Computed values

ScGaAlInO6 [R3], -1.5% [0001] uniaxial strain / SevenNet-0+D3(BJ) (machine-learned potential) (remark: without LO-TO splitting) / highest-frequency Γ mode without LO–TO splitting: 660 cm-1
TiPtSe4 [P-3m1] / GFN1-xTB (tight binding) (remark: without LO-TO splitting) / highest-frequency Γ mode without LO–TO splitting: 243 cm-1
gadolinium aluminate [P3m1] / SevenNet-0+D3(BJ) (machine-learned potential) (remark: without LO-TO splitting) / highest-frequency Γ mode without LO–TO splitting: 725 cm-1
tin(II) sulfide [P63mc], cell parameters taken from PbS / r2SCAN+rVV10 (remark: without LO-TO splitting) / highest-frequency Γ mode without LO–TO splitting: 247 cm-1
MoSSe, two-dimensional crystal, under an in-plane biaxial strain of +2% / Stillinger-Weber (force field) (remark: without LO-TO splitting) / highest-frequency Γ mode without LO–TO splitting: 489 cm-1
indium vanadate [I41/a] / PBEsol (remark: without LO-TO splitting) / highest-frequency Γ mode without LO–TO splitting: 812 cm-1; vs measured: InVO4 (Cmcm): highest zone-centre phonon = 918 cm⁻¹ (Raman)
w-boron nitride [P63mc], (10-10) plane strained biaxially by +1.6% / r2SCAN+D3(BJ)-ATM (remark: without LO-TO splitting) / highest-frequency Γ mode without LO–TO splitting: 1128 cm-1; vs measured: unstrained BN (hexagonal, AA' stacking, P63/mmc): highest zone-centre phonon = 1366 cm⁻¹ (Raman spectroscopy)
tetragonal SrC2 [I4/mmm], +1.5% uniaxial strain along [110] / PBE (remark: without LO-TO splitting) / highest-frequency Γ mode without LO–TO splitting: 1860 cm-1; vs measured: unstrained SrC2 (I4/mmm): highest zone-centre phonon = 1850 cm⁻¹ (powder)
Cd2SeTe [R3m], (0001) plane strained biaxially by +2% / PBE (remark: without LO-TO splitting) / highest-frequency Γ mode without LO–TO splitting: 161 cm-1
rock-salt ZrN [Fm-3m] / PBE (remark: without LO-TO splitting) / highest-frequency Γ mode without LO–TO splitting: 478 cm-1
GeBiSbTe4 [I-4m2] / MACE-MPA-0 (machine-learned potential) (remark: without LO-TO splitting) / highest-frequency Γ mode without LO–TO splitting: 113 cm-1
alpha-calcium fluoride / LDA (remark: without LO-TO splitting) / highest-frequency Γ mode without LO–TO splitting: 339 cm-1; vs measured: highest zone-centre phonon = 323 cm⁻¹ (fluorite, single crystal, 300 K, Raman spectroscopy)
NaZn2Ge2 [I4/mmm] / r2SCAN (remark: without LO-TO splitting) / highest-frequency Γ mode without LO–TO splitting: 254 cm-1
InGaS2 [P63mc] / PBE+D3(BJ) (remark: without LO-TO splitting) / highest-frequency Γ mode without LO–TO splitting: 323 cm-1
Li2Sr [Fd-3m] / PET-OMat-S (machine-learned potential) (remark: without LO-TO splitting) / highest-frequency Γ mode without LO–TO splitting: 247 cm-1
aluminum nitride [F-43m], at 3 gigapascals / r2SCAN (remark: without LO-TO splitting) / highest-frequency Γ mode without LO–TO splitting: 676 cm-1; vs measured: AlN (F-43m): highest zone-centre phonon = 646 cm⁻¹ (film, infrared spectroscopic ellipsometry)
MnGeSeTe [R3m] / MACE-MPA-0 (machine-learned potential) (remark: not the ground state; without LO-TO splitting) / highest-frequency Γ mode without LO–TO splitting: 163 cm-1
Sb2ScAlO6 [C2/m] / PET-OMat-S (machine-learned potential) (remark: without LO-TO splitting) / highest-frequency Γ mode without LO–TO splitting: 813 cm-1
MoRu2Al [Fm-3m] / MACE-MPA-0 (machine-learned potential) (remark: without LO-TO splitting) / highest-frequency Γ mode without LO–TO splitting: 295 cm-1
Ga3AlAs4 [Pmm2], (100) plane strained biaxially by +2% / PBE (remark: without LO-TO splitting) / highest-frequency Γ mode without LO–TO splitting: 345 cm-1
CaAgAs [P-62m] / PBE+D3(BJ) (remark: without LO-TO splitting) / highest-frequency Γ mode without LO–TO splitting: 244 cm-1
HfWO4 [Cmmm] / SevenNet-l3i5 (machine-learned potential) (remark: doubtful: it relaxed to a cell whose proportions differ from the given one's by over 8%; without LO-TO splitting) / highest-frequency Γ mode without LO–TO splitting: 713 cm-1
SrCd2As2 [P-3m1] / PBEsol (remark: without LO-TO splitting) / highest-frequency Γ mode without LO–TO splitting: 170 cm-1
rock-salt lead(II) telluride [Fm-3m] / PBEsol (remark: without LO-TO splitting) / highest-frequency Γ mode without LO–TO splitting: 46 cm-1; vs measured: highest zone-centre phonon = 18 cm⁻¹ (rock salt, 5 K, optical spectroscopy)
NaBrF [I4/mmm] / LDA (remark: doubtful; without LO-TO splitting) / highest-frequency Γ mode without LO–TO splitting: 367 cm-1
antimony tritelluride, two-dimensional crystal, under an in-plane biaxial strain of +1.5% / MACE-MPA-0+D3(BJ) (machine-learned potential) (remark: without LO-TO splitting) / highest-frequency Γ mode without LO–TO splitting: 176 cm-1
CuAu-ordered Ga2PAs [P-4m2], +1% uniaxial strain along [001] / PBEsol (remark: without LO-TO splitting) / highest-frequency Γ mode without LO–TO splitting: 342 cm-1
Cd4S3Te [P3m1], (0001) plane strained biaxially by -3.6% / Stillinger-Weber (force field) (remark: without LO-TO splitting) / highest-frequency Γ mode without LO–TO splitting: 385 cm-1
Sc3InAl2N6 [P3m1], at 6 gigapascals / PET-OMAD-S (machine-learned potential) (remark: without LO-TO splitting) / highest-frequency Γ mode without LO–TO splitting: 709 cm-1
Mg7ZnO8 [P2/m], +1.5% biaxial strain in the (010) plane / PBE (remark: without LO-TO splitting) / highest-frequency Γ mode without LO–TO splitting: 628 cm-1
YSc2N3 [Immm] / PET-OMAD-S (machine-learned potential) (remark: without LO-TO splitting) / highest-frequency Γ mode without LO–TO splitting: 552 cm-1
titanium orthosilicate [R-3m] / PBE (remark: without LO-TO splitting) / highest-frequency Γ mode without LO–TO splitting: 1103 cm-1